{"formula": "NiTiSi2", "case": "thin film exposing the (001) face, approximately 10 Å thick, indexed in the unit cell of the ordered structure", "xc": "DFT (PBEsol)", "calculated band gap [eV]": 0.00}
{"formula": "orthorhombic GeSe", "case": "2D form, 2L", "xc": "rev-vdW-DF2", "calculated band gap [eV]": 1.00, "measured": "GeSe (Pnma): band gap 1.26 eV (nanostructure, 4 layers, diffuse reflectance)"}
{"formula": "SnZnTi2(110) surface", "sg": "Pmmm", "case": "11.8 Å thick", "xc": "DFT (PBEsol)", "calculated band gap [eV]": 0.00}
{"formula": "zinc-blende GeC", "sg": "F-43m", "xc": "hybrid DFT (HSE06)", "calculated band gap [eV]": 2.40}
{"formula": "GaInSSe", "sg": "P-3m1", "xc": "PBE+D3", "calculated band gap [eV]": 0.64}
{"formula": "AsP2N5", "sg": "Cm", "xc": "HSE06@PBE", "calculated band gap [eV]": 3.92}
{"formula": "TiZrPbSnO6", "sg": "Pmm2", "xc": "DFT (r2SCAN)", "calculated band gap [eV]": 1.85}
{"formula": "Nb2TiZrB8", "sg": "Cmmm", "xc": "DFT (r2SCAN)", "calculated band gap [eV]": 0.00}